According to r2SCAN meta-GGA, La4Si4O13 (P-1) has a rigidity modulus of 48 GPa and an E-modulus of 123 GPa. At the r2SCAN meta-GGA level, monoclinic TiDy₁₀Si₉O₃₄ (No. 8) shows a bulk modulus K of 147 GPa. At the r2SCAN meta-GGA level, Mg2V4B10F (C2/m) shows a calculated energy band gap of 0.00 eV. According to r2SCAN meta-GGA, trigonal TaAl₃N₄(011̄1) surface (No. 156) has a surface energy of 2.03 J m-2. At the r2SCAN meta-GGA level, Sm2ScSi2 (P4/mbm) shows a formation energy per atom of -0.81 eV per atom. According to r2SCAN+rVV10, monoclinic Al₁₆Zn₈MnW₆V (No. 10) (remark: the magnetic order is undecided) has a maximum local moment m_max of 3.08 μB, a magnetization of 0.06 T, a magnitude of the spin polarization at the Fermi level of 28 % and an energetic preference for ferromagnetism over the lowest-lying alternative ordering of 2 meV per magnetic atom. According to r2SCAN meta-GGA, orthorhombic Cd₉Au₂PtPd₆(100) surface (No. 65) has a surface energy of 1.03 J m-2. According to r2SCAN meta-GGA, rhombohedral Al₅Ni₂Co₃ (No. 166) has a bulk modulus K of 175 GPa. At the r2SCAN+rVV10 level, KNbO3 (P4mm) shows a total magnetic moment per atom of 0.00 Bohr magnetons per atom. At the r2SCAN+D4 level, 3R-TaSe₂ (No. 160) shows a volume per atom of 22.7 Å^3/atom. Experiment gives TaSe2 (P63/mmc) a volume of 21.67 Å³/atom (diffraction). According to r2SCAN, harmonic, Y2Hf3N6 (C2/m) has a lowest optical phonon frequency ω_opt(Γ) in r2SCAN (< 0 if imaginary) of 54 1/cm, a highest Γ-point phonon frequency without LO-TO splitting (r2SCAN) of 655 1/cm, a softest cell-doubling zone-boundary phonon in r2SCAN (imaginary frequencies given as negative) of 27 1/cm, a r2SCAN imaginary soft-mode frequency (most negative value, 0 if none) of 0 1/cm, a max. phonon freq. (r2SCAN) of 662 1/cm and a mode-averaged phonon frequency ω_avg from the r2SCAN meta-GGA of 337 1/cm. At the r2SCAN meta-GGA level, cubic NpTh₃O₈ (No. 217) shows a calculated density of 10.25 g cm⁻³, an energy above the lowest-energy combination of other phases of 9 meV atom⁻¹ and an atomisation energy per atom of 7.80 eV per atom. At the r2SCAN meta-GGA level, orthorhombic Ba₉As₂Se₆(130) surface (No. 63) shows a surface energy of 0.39 J m-2. According to HSE06 hybrid DFT, hexagonal AlCaSbTe (No. 186) has a calculated smallest direct gap of 1.73 eV and a calculated band gap including spin-orbit coupling of 1.28 eV. At the r2SCAN meta-GGA level, orthorhombic ordered Hf₀.₂₅Zr₀.₇₅C (No. 65) shows an elongation ratio of the Wulff shape of 1, a flatness of the equilibrium crystal shape of 1, a Wulff-averaged surface energy of 1.76 J m-2, a 5 nm particle formation energy of -0.810 eV per atom and a Wulff crystal sphericity of 0.81. At the B3LYP level, triclinic Al₁₁Cu₁₂TlTe₁₂S₁₂ (No. 1) shows a formation energy per atom of -0.75 eV per atom. According to r2SCAN meta-GGA, orthorhombic Ni₂CoB₃ (No. 63) has a calculated density of 7.40 g cm⁻³, an energy above the lowest-energy combination of other phases of 6 meV atom⁻¹, an atomisation energy per atom of 5.69 eV per atom and a total density of states (TDOS) at EF of 0.33 per eV per atom. At the r2SCAN meta-GGA level, tetragonal Sc₃SiSb (No. 139) shows a calculated density of 4.21 g cm⁻³, an energy above the lowest-energy combination of other phases of 116 meV atom⁻¹, an atomisation energy per atom of 4.66 eV per atom and a total density of states (TDOS) at EF of 0.69 per eV per atom. According to the study of a defect (r2SCAN, against HSE06's band edges), the point defect Ni_{Cu} in tetragonal CuCs₃Si₄ (No. 115) has a defect formation energy E_f (EF at midgap, most favorable chemical potentials) of 1.67 eV. According to r2SCAN+rVV10, Cu3VTe4 (P3m1) has a total magnetic moment per atom of 0.00 Bohr magnetons per atom. According to r2SCAN+U, the (210) surface of Ni2NbBO6 (Pnma) has an adsorption energy for H₂O bound to a cationic metal or metalloid centre of -1.27 eV, an adsorption energy for CO bound to a cationic metal or metalloid centre of -0.75 eV and an adsorption energy difference (CO minus H₂O) at a metal or metalloid cation site of 0.52 eV. At the r2SCAN meta-GGA level, ζ′-GaAg₂ shows a rigidity modulus of 29 GPa and an E-modulus of 80 GPa. According to r2SCAN meta-GGA, hexagonal Ga₃Pt₄Ge₄ (No. 186) has a formation energy per atom of -0.47 eV per atom. According to r2SCAN meta-GGA, the (10-1) surface of Zn23N16 (P1) has a surface energy of 1.05 J m-2. According to r2SCAN+rVV10, monoclinic CdHgAgTe₃(111) surface (No. 12) has a surface energy of 0.32 J m-2. According to r2SCAN meta-GGA, tetragonal InMgBa (No. 129) has a calculated energy band gap of 0.00 eV. According to HSE06 hybrid DFT, Mg2SnSiN4 (I-42m) has a calculated energy band gap of 2.67 eV. At the a search for surface states (r2SCAN) level, chalcopyrite CuBSe₂ shows a calculated energy range of the band gap covered by surface states of 0.57 eV, a calculated extent of occupied surface states into the band gap of 0.00 eV and a calculated in-gap extent of unoccupied surface states below the bulk CBM of 0.57 eV. According to r2SCAN+rVV10, CdIn2SnN4 (Pc) has a calculated density of 6.94 g cm⁻³, an energy above the lowest-energy combination of other phases of 43 meV atom⁻¹ and an atomisation energy per atom of 3.69 eV per atom. According to HSE06 hybrid DFT, trigonal Mn₁₆ZnSr₇F₄₈ (No. 143) has a calculated energy band gap of 4.59 eV. According to r2SCAN+rVV10, trigonal MoW₁₈S₃₅ (No. 156) has a volume per atom of 17.9 Å^3/atom. According to r2SCAN meta-GGA, tetragonal Hf₅As₄ (No. 87) has a volume per atom of 20.6 Å^3/atom.